First-principles data

Calculations on tin incorporated on the indium sublattice (SnIn) in InGa₃Se₃S in P3m1 (substituted fraction x = 1/4) with r2SCAN+D3(BJ) (remark: doubtful: it includes the strain energy of another functional's geometry) yield a substitution energy of 1.58 eV.
With PBEsol, we obtain for a (100) slab of Mg₃SSeTe in Imm2 (6.4 Å thick layer) a surface energy of 0.49 J/m².
With PBE+D3(BJ), we obtain for BaSr2PbO in P4/mmm a volume of 30.0 Å³ per atom.
Calculations on wurtzite SnC in P63mc (under -0.75% of biaxial strain in the (0001) plane) with PBE yield a lattice constant a of 3.564 Å and a lattice constant c of 5.894 Å.
Calculations on Cu₂Al₃ in P-3m1 with PBE yield a lattice constant a of 4.149 Å, a lattice constant c of 5.053 Å, a density of 4.587 g/cm³, a mean distance to the nearest neighbour of 2.482 Å and a shortest distance between two atoms of 2.470 Å. Experiment gives it a = 4.106, c = 5.094 Å (powder).
Calculations on a (010) slab of ordered In₀.₅Ga₀.₅N in Cm (5.0 Å thick layer) with PBEsol yield an electron affinity of 4.75 eV.
Calculations on a (110) slab of CoAuSb₄ in P2/m (9.5 Å thick layer) with PBEsol yield a density of states within about 0.2 eV of the Fermi level of 0.359 states/eV per atom.
With PBE, we obtain for a (11-20) slab of Ba₂PtAuAs₂ in P-6m2 (8.8 Å thick layer) a density of states within about 0.2 eV of the Fermi level of 0.593 states/eV per atom.
Calculations on Bi substituting for Te in InGaSeTe in R3m (1 in 7) with r2SCAN+D3(BJ) yield a lattice constant a of 4.080 Å, a lattice constant c of 24.81 Å, a mean distance from the doped site to its 3 nearest neighbours of 2.688 Å and a change in volume per atom of -0.530 %.
With HSE06@PBE, we obtain for a (100) slab of rubidium aluminate (RbAlO₂) in Pna2₁ (8.5 Å thick layer) a calculated smallest direct gap of 3.741 eV.
Calculations on lithium bismuthate (LiBiO₃) in R-3c with HSE06@PBE yield a calculated gap between filled and empty levels of 1.495 eV.
With SevenNet-0 (machine-learned potential), we obtain for TiTaNbC₃ in I4mm a volume of 11.0 Å³ per atom.
With LAK, we obtain for PdPtGeSi in Pm (remark: doubtful: it includes the strain energy of another functional's geometry) an energy of mixing from Pt2GeSi and Pd2GeSi in the Pmc21 structure of -15.74 meV/atom.
Calculations on neutral lithium in an interstitial position (Liᵢ) in ordered Sn₀.₅Ge₀.₅O₂ in Cmmm (24-atom simulation cell, with respect to the elemental phases) with LDA (remark: doubtful: it includes the strain energy of another functional's geometry) yield a formation energy of -1.19 eV.
Calculations on arsenic incorporated on the silicon sublattice (AsSi) (next to 4 Co) in Co₃NiSi₈ in Pmmm (substituted fraction x = 1/16) with r2SCAN yield a substitution energy of 0.86 eV.
With PBE, we obtain for molybdenum incorporated on the niobium sublattice (MoNb) in full-Heusler NbFe₂Al in Fm-3m (substituted fraction x = 1/8) a lattice constant a of 5.898 Å, a mean distance from the doped site to its 8 nearest neighbours of 2.521 Å and a change in volume per atom of -0.483 %.
Calculations on chlorine incorporated on the oxygen sublattice (ClO) in cubic antiperovskite Ca₃PbO (substituted fraction x = 1/7) with r2SCAN yield a lattice constant a of 4.910 Å, a mean distance from the doped site to its 6 nearest neighbours of 2.679 Å and a change in volume per atom of 3.960 %.
With HSE06@PBE, we obtain for a (110) surface slab of indium phosphide (InP) (~8 Å thick, outermost P replaced by N) a calculated smallest direct gap of 0.403 eV.
Calculations on tantalum nitride (TaN) in P-62m with PBEsol yield a volume of 11.2 Å³ per atom. Experiment gives it a volume of 11.34 Å³/atom (diffraction).
With PBE, we obtain for niobium incorporated on the titanium sublattice (NbTi) in Pb₂HfTiO₆ in Pmm2 (substituted fraction x = 1/4) a calculated widest gap near the Fermi level of 2.422 eV and a calculated gap between filled and empty levels of 0.000 eV.
With r2SCAN0, we obtain for a neutral S vacancy in Cd2STe in P3m1 (under -0.75% of biaxial strain in the (0001) plane (on the ordered crystal's own axes), 36-atom cell) a calculated widest gap near the Fermi level of 2.319 eV and a calculated gap between filled and empty levels of 2.319 eV.
With MACE-MPA-0 (machine-learned potential), we obtain for ordered EuSe₀.₇₅S₀.₂₅ in Pm-3m a transverse speed of sound in a polycrystal of 2.174 km/s and an elastic Debye temperature of 236.3 K.
With HSE06@PBE, we obtain for neutral interstitial sulfur (Sᵢ) in ordered SnS₁.₇₅Se₀.₂₅ in R3m (24 atoms per supercell) a calculated widest gap near the Fermi level of 1.067 eV and a calculated gap between filled and empty levels of 1.067 eV.
With r2SCAN+rVV10, we obtain for ordered HfTe₁.₅S₁.₅ in Pm a density of states within about 0.2 eV of the Fermi level of 0.178 states/eV per atom.
With PBEsol, we obtain for Ti₂PtNiSi₂ in P2₁/m a shortest distance between two atoms of 2.275 Å.
Calculations on the (010) surface of ZrTiSiGe in P21/m (3.7 Å film) with PBEsol yield a mean distance to the nearest neighbour of 2.570 Å, a distance between the film's outermost nuclei of 2.207 Å and a shortest distance between two atoms of 2.381 Å.
Calculations on Cs₄Hg₂Te₃S in Pm with PBEsol yield a formation energy of -0.79 eV per atom.
Calculations on the (010) surface of SrPb in Cmcm (6.2 Å film) with PET-MAD-S 1.6 (machine-learned potential) yield a surface energy of 0.34 J/m².
Calculations on a sheet of BN in P-6m2 (2 layers) with rev-vdW-DF2 yield a calculated band gap of 4.47 eV. Measurements on BN (P-6m2) find an optical gap of 6.15 eV (nanostructure, 1 layer, 4 K, deep-UV reflectance contrast).
Calculations on a neutral cobalt antisite on the hafnium site (CoHf) in HfCo₂ in Fd-3m (24-atom simulation cell, Hf-rich chemical potentials) with PBE+rVV10L (remark: doubtful: it includes the strain energy of another functional's geometry) yield a formation energy of 1.46 eV.
With PBEsol, we obtain for BaSrPrSbO₆ in F-43m a density of states within about 0.4 eV of the Fermi level of 0.631 states/eV per atom, a spin polarisation near the Fermi level of 99.16 % and a largest spin moment on one atom of 1.795 μB.
Calculations on S substituting for C in Zr2AlC MAX phase in P63/mmc (1 in 8) with r2SCAN yield a density of states within about 0.4 eV of the Fermi level of 0.370 states/eV per atom.